Simulation summary

- K₂LiP in R3m, rhombohedral: revPBE0 theoretical band gap 1.24 eV
- Lu₂RuNi₃ in R3̄m, rhombohedral, -3.6% biaxial strain in (101̄0), no Poisson relaxation: DFT-HSE06 theoretical band gap 0.00 eV
- NiPdAg2O4 in P2/m, +2% biaxial strain in the (001) plane: vdW-DF-cx theoretical band gap 0.00 eV
- B20 PtAl in P213, -1.6% biaxial strain in the (111) plane: DFT-PBEsol theoretical band gap 0.00 eV; vs measured: unstrained PtAl (P213): band gap = 0 eV (a metal, no gap)